DFT results

Formula; Symmetry; Case; Theory; Remark; Result; observed
Ga₃Al; P4/mmm; -; PBE+SOC; -; near-Fermi-level density of states (DOS, window half-width ≈ 0.2 eV) 0.401 states/eV per atom; -
PbSnSSe; Pm; -; LDA; -; electron effective mass 0.16 mₑ; -
Rh₂P; Pnma; -; PET-OMat-S (machine-learned potential); -; volume 14 Å3/atom; Rh2P (Fm-3m): volume = 13.90 Å³/atom (diffraction)
beta-Ga₂O₃; C2/m; (001) biaxial strain, ε = +2.4%; MACE-MPA-0+D3(BJ) (machine-learned potential); -; volume 11 Å3/atom; unstrained Ga2O3 (C2/m): volume = 10.44 Å³/atom (273 K, diffraction)
Al₂GeSiO₇; Cm; +1% biaxial strain parallel to (001), zero out-of-plane strain; PBE; doubtful; hole conductivity effective mass (directional harmonic mean) 2.716 mₑ; -
21R-SiC; -; +2.25% shear, axes [0001] and [1-100]; PBEsol; -; "average nearest-neighbour interatomic distance 1.881 Å; minimum distance from Si to its nearest neighbors 1.879 Å; longest Si bond length in the first coordination shell 1.896 Å"; -
Mn₃Fe₅; Cmm2; +6.75% shear, axes [100] and [001]; PBEsol; -; "average nearest-neighbour interatomic distance 2.329 Å; minimum distance from Mn to its nearest neighbors 2.285 Å; longest Mn bond length in the first coordination shell 2.510 Å"; -
WMoO₆; C2/m; -; PBE; doubtful: the gap is so narrow that the bands may be inverted; hole conductivity effective mass (directional harmonic mean) 1.901 mₑ; -
Fe3PtNi8; Pmmm; +3% biaxial strain in the (001) plane; PBE; -; "near-Fermi-level density of states (DOS, window half-width ≈ 0.4 eV) 0.889 states/eV per atom; spin polarisation near the Fermi level -57.17 %; maximum atom-resolved spin moment 2.938 μB"; -
Ge2N2O; Cmc21; -; SevenNet-0+D3(BJ) (machine-learned potential); -; formation energy from the elements -0.7 eV/atom; -
TiSn₂S₄Se₂; P-3m1; +1.6% biaxial strain parallel to (0001), zero out-of-plane strain; PBE+D3(BJ); doubtful: the gap is so narrow that the bands may be inverted; electron effective mass 0.46 mₑ; -
In₂GaAlO₆; Cm; (100) biaxial strain, ε = -0.5%; PBE; -; "strain energy 0.395 meV/atom; average in-plane stress (tensile positive) -0.872 GPa"; -